Computed values

We ran rev-vdW-DF2 on an aluminum-for-silicon substitution (Al(Si)) in tetragonal Ru2Si2Y (I4/mmm, no. 139) (1 of 10 replaced) and found that its near-Fermi-level density of states (DOS, window half-width ≈ 0.4 eV) is 0.509 states/eV per atom. When a sulfur-for-chlorine substitution (S(Cl)) in tetragonal BrClCs2 (P4/mmm, no. 123) (1 of 8 replaced) is calculated with r²SCAN+rVV10 (remark: doubtful: it includes the strain energy of another functional's geometry), the substitutional energy is 3.56 eV. When the hexagonal InMg5(10-10) surface (P-62m, no. 189) (slab thickness = 19.2 Å) is calculated with PBE, the near-Fermi-level density of states (DOS, window half-width ≈ 0.2 eV) is 0.480 states/eV per atom. We ran r2SCAN on a neutral nitrogen-site vacancy (V(N)) in cubic C3Hf4N (Pm-3m, no. 221) (32-site supercell) and found that its mean outward NN displacement Δr around the defect is 0.082 Å and its largest displacement of a host atom is 0.082 Å. When the neutral hydrogen interstitial (H(i)) in orthorhombic AgAl (Pmmn, no. 59) ((010) biaxial strain ε = -1.2%, 32-atom cell, Ag-rich limit) is calculated with PBE, the ΔE_f is 0.87 eV. We ran HSE06@PBE on the cubic AlHO2(001) surface (Pa-3, no. 205) (slab thickness = 4.8 Å) and found that its CBM depth below vacuum is 2.07 eV. When the monoclinic Mg5O6Zn(100) surface (C2/m, no. 12) (slab thickness = 12.8 Å) is calculated with PBE, the CBM depth below vacuum is 2.00 eV. When monoclinic CdCl4Mg (C2/m, no. 12) is calculated with PBE+D3, the hole effective mass (harmonic mean over directions) is 1.481 m_0. When orthorhombic AgCuMg (Imma, no. 74) is calculated with EAM (force field), the G_VRH is 27.47 GPa, the Hill Young's modulus E_H is 74.11 GPa, the largest normal-mode wavenumber at the simulation cell's Brillouin-zone center is 254.5 cm⁻¹, the ν_H is 0.349, the longitudinal sound speed in the polycrystalline material is 4.370 km s⁻¹ and the v_t (polycrystal) is 2.105 km s⁻¹. When ScInGaN3 (Cm) is calculated with PBEsol, the formation energy is -0.77 eV atom⁻¹. When Cl substituting for S (site 1 of 4) in ZrSn3S4Se4 (P3m1) (1 in 12) is calculated with LDA (remark: doubtful), the total magnetization of the cell is 0.000 μ_B and the highest spin moment of any atom is 0.000 μ_B. When the (010) surface of Na2CoGaO4 (C2/m) (7.3 Å film) is calculated with vdW-DF-cx, the CBM depth below vacuum is 3.15 eV. When a silicon-for-boron substitution (Si(B)) (site 1 of 5) in monoclinic Al3As8B5 (Cm, no. 8) (20% Si substitution) is calculated with PBE+D3(BJ), the near-Fermi-level density of states (DOS, window half-width ≈ 0.4 eV) is 0.154 states/eV per atom. When the CuPt-ordered GaInP2(11-20) surface (slab thickness = 6.1 Å) is calculated with PW91, the CBM depth below vacuum is 4.59 eV. When a 2D sheet of orthorhombic ClOV (Pmmn, no. 59) (1L) is calculated with PBE+D3(BJ), the formation energy is -1.78 eV atom⁻¹. We ran PBE on a cadmium-for-aluminum substitution (Cd(Al)) in rhombohedral AlLaO6Sc2 (R3, no. 146) (1 of 4 replaced) and found that its unit-cell edge length a is 5.475 Å, its unit-cell edge length c is 14.57 Å, its average nearest-neighbor distance at the 6-coordinate dopant site is 2.349 Å and its volumetric strain based on volume per atom is 2.720 %. We ran PBE on the monoclinic Li3Mg2(100) surface (C2/m, no. 12) (slab thickness = 7.2 Å) and found that its vacuum work function is 3.39 eV. We ran PET-OMAD-S (machine-learned potential) on trigonal AlGaInN3 (P3m1, no. 156) and found that its compression modulus is 163 GPa. We ran PET-OMat-S (machine-learned potential) on monoclinic Al3As4GaIn2Sb2 (Cm, no. 8) and found that its compression modulus is 53 GPa. When a thin (001)-oriented layer of MgO2Zn (thickness ~11 Å, Mn replacing the outermost Zn atoms) is calculated with PBEsol, the vacuum work function is 2.38 eV. We ran PBEsol on the orthorhombic PtSn4(001) surface (Ccce, no. 68) (slab thickness = 12.8 Å) and found that its surface formation energy is 0.80 J/m^2. When a 2D sheet of 3R-MoS2 (R3m, no. 160) (5L) is calculated with PBE+D3(BJ) (remark: doubtful), the ionization potential is 5.29 eV. Experimentally, MoS2 (2H monolayer, P63/mmc) has an ionisation energy of 6.02 eV (monolayer, UPS). When a neutral sulfur-site vacancy (V(S)) (site 4 of 5) in trigonal Mo4S5Se3 (P3m1, no. 156) (36-atom supercell, referenced to the pure elements) is calculated with PET-OMat-S (machine-learned potential) (remark: doubtful: it includes the strain energy of another functional's geometry), the ΔE_f is 2.88 eV. We ran PET-OMat-S (machine-learned potential) on In2Ga2AlPAs4 (Cm) and found that its volume is 25.3 Å^3/atom.